First-principles data

## GaAs, 2 GPa
GGA-PBEsol results
volume per atom: 22.4 Å³/atom
measured: GaAs (F-43m) at ambient pressure: volume = 22.59 Å³/atom (diffraction)

## ordered Cd0.75Hg0.25S in #215
GGA-PBE results
volume per atom: 26.7 Å³/atom

## NbCu in P63/mmc
GGA-PBEsol results
volume per atom: 16.0 Å³/atom

## rhombohedral Bi in R-3m, at 2 GPa
DFT-LDA results
volume per atom: 32.4 Å³/atom
measured: Bi (R-3m) at ambient pressure: volume = 35.07 Å³/atom (78 K, diffraction)

## Cu3Bi2 in #164
GGA-PBEsol results
volume per atom: 19.7 Å³/atom

## Nb2CS MAX phase
r²SCAN results
volume per atom: 13.8 Å³/atom

## NaCl-type LaSb, ε_biax = -1% in the (001) plane
r²SCAN results
volume per atom: 34.7 Å³/atom
measured: unstrained LaSb (Fm-3m): volume = 34.35 Å³/atom (diffraction)

## half-Heusler ScNiSb in #216
PET-OMAD-S (machine-learned potential) results
volume per atom: 18.3 Å³/atom